Zr2Se3S3 (Pm) was studied in HSE06+D3, where its calculated direct gap E_g^dir equals 1.19 eV, its calculated band gap with SOC equals 1.05 eV, its ρ equals 4.97 g/cm3 and its E_hull (compound itself excluded from the hull) equals 55 meV atom⁻¹.
Within DFT-r2SCAN, Y4ZrRh5 intermetallic (P4/mmm, tetragonal) is found to have an enthalpy of formation of -0.87 eV/atom.
Within r2SCANh, Ba12HfO48Sr4Ti15 (R3m, rhombohedral) is found to have a calculated band gap with SOC of 3.61 eV, a ρ of 5.97 g/cm3 and an E_hull (compound itself excluded from the hull) of 8 meV atom⁻¹.
Within the study of a defect (r2SCAN+rVV10, against HSE06's band edges), a thallium atom occupying a zinc lattice site (TlZn) in SeTe4Zn5 (P3m1, trigonal) is found to have an E_f(defect) at E_F = (E_V + E_C)/2 for the most favorable chemical potentials of 0.70 eV.
A (103)-oriented surface of CaAl4 intermetallic (I4/mmm, tetragonal) was studied in r2SCAN+rVV10, where its surface energy per unit area equals 0.93 J/m2.
Within r2SCAN+rVV10, RbNbO(AsO4)Cl (P4/nmm) is found to have a ρ of 3.61 g/cm3, an E_hull (compound itself excluded from the hull) of 26 meV atom⁻¹ and a cohesive energy of 5.07 eV/atom.
A titanium atom occupying a lutetium lattice site (TiLu) in Lu3Ga5O12 garnet was studied in the study of a defect in HSE06 (with r2SCAN's lattice and size correction), where its donor ionisation energy E_C − E_D calculated with HSE06 equals 2.56 eV, its acceptor transition level of the defect above the valence band maximum (HSE06) equals 4.65 eV and its HSE06 energy separation between the deepest defect level and the nearest band edge equals 2.56 eV.
Ba3Ti3O6(BO3)2 (P-62m) was studied in DFT-r2SCAN, where its net spin moment equals 0.00 μB per atom.
Pt2Sc2O7 (Fd-3m) (start: r²SCAN) was studied in G₀W₀@r2SCAN, where its direct QP gap minus fundamental QP gap (G_0W_0 from r2SCAN) equals 0.47 eV.
CrTi4S8 (chromium titanium sulfide) (C2/m, monoclinic) was studied in DFT-r2SCAN, where its highest magnetic moment on any atom equals 2.92 μ_B, its magnetization equals 0.00 T, its Fermi-level spin polarization magnitude equals 0.00 % and its E(lowest non-FM order) − E(FM) equals -58 meV per magnetic atom.
HfPtAl intermetallic (Pnma, orthorhombic) was studied in DFT-r2SCAN, where its calculated band gap E_g equals 0.00 eV.
CuGaSnSe4 (copper gallium tin selenide) (I-4, tetragonal) was studied in an optimally tuned hybrid (PBE-based, with a spin-orbit correction), where its calculated energy difference ΔE_g between the smallest direct and fundamental band gaps using the optimally tuned (OT) hybrid equals 0.00 eV.
A (111)-oriented surface of Ni3Al15Ge4 (nickel aluminum germanide) (Im-3m, cubic) (spin-restricted) was studied in DFT-r2SCAN, where its workfunction equals 4.33 eV.
A (021)-oriented surface of YPdSi (yttrium palladium silicide) (Pmmn, orthorhombic) was studied in DFT-r2SCAN, where its surface energy per unit area equals 1.23 J/m2.
The (312) surface of Al7ZrTi8N16 (P-1) was studied in DFT-r2SCAN, where its surface energy per unit area equals 1.50 J/m2.
The (20-21) surface of Nb3GaC2 (P63/mmc) was studied in DFT-r2SCAN, where its surface energy per unit area equals 2.18 J/m2.
pyrophanite (manganese(II) titanate) was studied in r2SCAN+U, where its average volume per atom equals 10.9 Å³ per atom. When it is measured, the volume is 10.89 Å³/atom (diffraction).
BaTiN2 (barium titanium nitride) (P4/nmm, tetragonal) was studied in the study of doping limits (r2SCAN, against HSE06's band edges), where its VBM-referenced Fermi energy at the hole-doping limit equals 0.39 eV and its n-type dopability limit below the conduction-band minimum (CBM) equals -1.03 eV.
An arsenic atom occupying a bismuth lattice site (AsBi) in SrBi2O4 (strontium bismuth oxide) (C2/m, monoclinic) was studied in the study of a defect in HSE06 (with r2SCAN+rVV10's lattice and size correction), where its donor ionisation energy E_C − E_D calculated with HSE06 equals 2.27 eV, its acceptor transition level of the defect above the valence band maximum (HSE06) equals 3.77 eV and its HSE06 energy separation between the deepest defect level and the nearest band edge equals 1.51 eV.
AlMoO4 (aluminum molybdenum oxide) (Cmmm, orthorhombic) was studied in r2SCAN+U, where its net spin moment equals 0.00 μB per atom.
Within DFT-r2SCAN, Sr6Y2Al4O15 (strontium yttrium aluminum oxide) (C2, monoclinic) is found to have a flatness of the minimum-surface-energy crystal shape of 1.136 and a weighted surface energy γ̄ (Wulff shape) of 1.27 J/m2.
TaNbO4 (P21) was studied in HSEsol, where its average volume per atom equals 11.4 Å³ per atom.
A (001)-oriented surface of GdYPt intermetallic (Pnma, orthorhombic) was studied in DFT-r2SCAN, where its r2SCAN-calculated hydrogen adsorption energy ΔE_H equals -0.79 eV.
Within r2SCAN+rVV10, Yb2Au3Sn2 intermetallic (R-3m, rhombohedral) is found to have a net spin moment of 0.00 μB per atom.